First-principles data

formula; symmetry; observed; theory; calculated energy band gap [eV]
sodium trioxovanadate(V); Cm; NaVO3 (C2/c): band gap = 3.1 eV (powder, 295 K, diffuse reflectance); HSE06; 2.23
CaPd2Ge2; P4/nmm; CaPd2Ge2 (I4/mmm): band gap = 0 eV (a metal, no gap); r²SCAN; 0.00
CsAuI2Br; I4/mmm; -; HSE06; 0.76
diantimony trioxide; Pnma; Sb2O3 (phase not stated): band gap = 4.2 eV; HSE06+D3; 3.85
SrCaAg2I6; R-3; -; HSE06; 4.14
TlBa2BiS4; Cmmm; -; HSE06; 1.51
CeNH; P4/nmm; -; r2SCAN+rVV10; 1.34
Cs4ZnSbCl3; Pmn2_1; -; HSE06; 1.18
Li2InSb; Fm-3m; -; HSE06; 0.00
Zn17V6O32; P-1; -; HSE06; 2.99
InAlTeO6; P312; -; HSE06; 3.85
NaCaBi; Pnma; -; DD-r2SCANH with spin-orbit coupling; 1.04